First-principles data

crystal; symmetry; case; experimental value; method; result
InGaPAs; No. 31; -; -; DFT-PBE; "lattice parameter along the a axis 4.140 Å; cell length b 8.269 Å; lattice parameter c 5.847 Å; crystal density 4.819 g/cm³; mean nearest-neighbour (NN) spacing 2.456 Å; shortest As nearest-neighbour distance 2.494 Å"
C40 vanadium disilicide; No. 181; [11-20] axis strained uniaxially by -4.5%; "unstrained VSi2 (CrSi2 type, P6222): density 4.71 g/cm³ (X-ray); unstrained VSi2 (hexagonal, P6222): a = 4.562 Å"; DFT-PBE; "lattice parameter along the a axis 4.542 Å; lattice parameter c 6.407 Å; crystal density 4.792 g/cm³; mean nearest-neighbour (NN) spacing 2.486 Å; shortest V nearest-neighbour distance 2.500 Å; longest V bond length in the first coordination shell 2.695 Å"
GdB12 (gadolinium dodecaboride); No. 225; -; a = 7.524 Å (UB12 type, X-ray powder diffraction), density 4.475 g/cm³ (cubic, theoretical density); DFT-PBEsol; "lattice parameter along the a axis 7.474 Å; crystal density 4.566 g/cm³; mean nearest-neighbour (NN) spacing 1.800 Å; shortest B nearest-neighbour distance 1.718 Å; longest B bond length in the first coordination shell 1.783 Å"
CoNiSi4; R-3m; -1.6% biaxial strain in the (0001) plane; -; DFT-PBEsol; "lattice parameter along the a axis 3.709 Å; lattice parameter c 37.47 Å; crystal density 5.133 g/cm³; mean nearest-neighbour (NN) spacing 2.270 Å; shortest Co nearest-neighbour distance 2.251 Å; longest Co bond length in the first coordination shell 2.312 Å"
ScCoNi2; No. 166; -; -; DFT-PBE; "lattice parameter along the a axis 5.263 Å; lattice parameter c 19.28 Å"
MnRuAs; No. 189; -1% biaxial strain parallel to (0001); unstrained MnRuAs (P-62m): a = 6.518, c = 3.619 Å; DFT-PBE; "lattice parameter along the a axis 6.456 Å; lattice parameter c 3.656 Å; crystal density 8.718 g/cm³; mean nearest-neighbour (NN) spacing 2.503 Å; shortest Ru nearest-neighbour distance 2.436 Å; longest Ru bond length in the first coordination shell 2.469 Å"
Al3NPAs; No. 156; [0001] axis strained uniaxially by -1.5%; -; DFT-PBE; "lattice parameter along the a axis 3.702 Å; lattice parameter c 9.033 Å; crystal density 3.111 g/cm³; mean nearest-neighbour (NN) spacing 2.159 Å; shortest Al nearest-neighbour distance 1.890 Å; longest Al bond length in the first coordination shell 2.433 Å"
P2Se3 (diphosphorus triselenide); -; sheet, +2% in-plane uniaxial strain perpendicular to the shortest lattice vector; -; DFT-PBEsol; "lattice parameter along the a axis 4.168 Å; cell length b 11.66 Å; mean nearest-neighbour (NN) spacing 2.290 Å; distance between the outermost atomic planes 2.779 Å; shortest P nearest-neighbour distance 2.281 Å; longest P bond length in the first coordination shell 2.329 Å"
Ga4Al3PAs6; No. 160; external pressure of 6 GPa; -; DFT-PBEsol; "lattice parameter along the a axis 3.895 Å; lattice parameter c 66.76 Å; crystal density 4.773 g/cm³; mean nearest-neighbour (NN) spacing 2.377 Å; shortest P nearest-neighbour distance 2.319 Å; longest P bond length in the first coordination shell 2.356 Å"
Sc5InN6; No. 12; -1% biaxial strain parallel to (100); -; DFT-PBEsol; "lattice parameter along the a axis 10.55 Å; cell length b 3.155 Å; lattice parameter c 8.913 Å; crystal density 5.231 g/cm³; mean nearest-neighbour (NN) spacing 2.200 Å; shortest Sc nearest-neighbour distance 2.170 Å"
Sb3InO4Se2; No. 38; external pressure of 8 GPa; -; DFT-PBEsol; "lattice parameter along the a axis 5.144 Å; cell length b 5.145 Å; lattice parameter c 11.50 Å; crystal density 7.662 g/cm³; mean nearest-neighbour (NN) spacing 2.315 Å; shortest O nearest-neighbour distance 2.132 Å"
In3GaSe4; -; sheet; -; DFT-PBE; "lattice parameter along the a axis 4.010 Å; cell length b 6.962 Å; mean nearest-neighbour (NN) spacing 2.609 Å; distance between the outermost atomic planes 5.365 Å"
zincblende SnGe; -; -; -; DFT-PBEsol; "lattice parameter along the a axis 6.109 Å; crystal density 5.574 g/cm³; mean nearest-neighbour (NN) spacing 2.645 Å; shortest Sn nearest-neighbour distance 2.645 Å; longest Sn bond length in the first coordination shell 2.645 Å"
Li4NbFe3O8; No. 12; -; -; PBE+U; "lattice parameter along the a axis 10.47 Å; cell length b 6.077 Å; lattice parameter c 6.038 Å; conventional unit cell angle β 124.5 deg"
Al4GaB7N12; No. 156; -; -; DFT-PBEsol; "lattice parameter along the a axis 5.612 Å; lattice parameter c 6.873 Å; crystal density 3.733 g/cm³; mean nearest-neighbour (NN) spacing 1.619 Å"
GdGa3O6; No. 8; +2.4% biaxial strain parallel to (001); -; DFT-PBE; "lattice parameter along the a axis 13.21 Å; cell length b 3.346 Å; lattice parameter c 6.048 Å; crystal density 5.879 g/cm³; mean nearest-neighbour (NN) spacing 1.933 Å; shortest O nearest-neighbour distance 1.831 Å"